First-principles data

Stillinger-Weber (force field) predicts that CdHg4Te5 [I-4m2] has a cell volume per atom of 33.8 Å³/atom. PBEsol gives Sc2AlInSi4O14 [C2] a cell volume per atom of 11.1 Å³/atom. MEAM (force field) gives AlCo [P-6m2] a cell volume per atom of 13.1 Å³/atom. PBEsol gives AgCuNiSn [Pmn21] a cell volume per atom of 14.8 Å³/atom. PBEsol predicts that WMoO4 [Pc] has a cell volume per atom of 10.9 Å³/atom. MACE-MPA-0 (machine-learned potential) predicts that VLi2O3 [Cc] has a cell volume per atom of 9.0 Å³/atom. r2SCAN+rVV10 predicts that GeBiSbTe4 [R3m] has a cell volume per atom of 31.8 Å³/atom. PBEsol gives Cu6BrF2I3 [P31m] a cell volume per atom of 21.0 Å³/atom. PBEsol gives ZnTe a cell volume per atom of 27.9 Å³/atom. Experimentally, it has a volume of 28.08 Å³/atom (diffraction). r²SCAN predicts that In2PSb [P3m1] has a cell volume per atom of 30.3 Å³/atom. SevenNet-0+D3(BJ) (machine-learned potential) predicts that half-Heusler NiScSb [F-43m] has a cell volume per atom of 18.3 Å³/atom. PET-MAD-S 1.6 (machine-learned potential) gives LiKF2 [I-42d] a cell volume per atom of 13.8 Å³/atom. PBEsol predicts that Rb2CdI2Cl2 [I4/mmm] has a cell volume per atom of 35.2 Å³/atom. PBE gives Co4HfZrSi4 [Cmmm] a cell volume per atom of 13.4 Å³/atom. PET-OMat-S (machine-learned potential) predicts that Li4ScNbN4 [P2/m] has a cell volume per atom of 9.7 Å³/atom. PET-OMAD-S+D3(BJ) (machine-learned potential) gives ScAgP2S6 [P-31c] a cell volume per atom of 19.1 Å³/atom. Measurements on it find a volume of 21.28 Å³/atom (diffraction). PET-OMat-S (machine-learned potential) gives Si6GeC5 [Cm] a cell volume per atom of 12.3 Å³/atom. MACE-MPA-0 (machine-learned potential) gives InAlSc4Y2N8 [Fmmm] a cell volume per atom of 12.2 Å³/atom. MACE-MPA-0 (machine-learned potential) predicts that GaLuO3 [R3c] has a cell volume per atom of 11.6 Å³/atom. LDA predicts that θ-CuAl2 has a cell volume per atom of 14.0 Å³/atom. Measurements on it find a volume of 14.96 Å³/atom (diffraction). PBE gives Cd2AsCl [P3m1] a cell volume per atom of 31.0 Å³/atom. MACE-MPA-0+D3(BJ) (machine-learned potential) predicts that GaIn3As3P [Amm2] has a cell volume per atom of 26.6 Å³/atom. MACE-MPA-0 (machine-learned potential) gives ZrHfPb2O6 [Imm2] a cell volume per atom of 14.9 Å³/atom. PBEsol predicts that Ge2ScSbTe5 [Cm] has a cell volume per atom of 29.0 Å³/atom.